Computed values

| crystal | space group | system | functional | result | observed |
|---|---|---|---|---|---|
| tetragonal C4Nb3Zr | I4/mmm | - | HSE | heat of formation -0.77 eV atom⁻¹ | - |
| L12 Rh3V | - | +1.5% uniaxial strain along [111] | MACE-MPA-0 (machine-learned potential) | V/N 14.0 Å^3/atom | unstrained Rh3V (Pm-3m): volume 13.55 Å³/atom (diffraction) |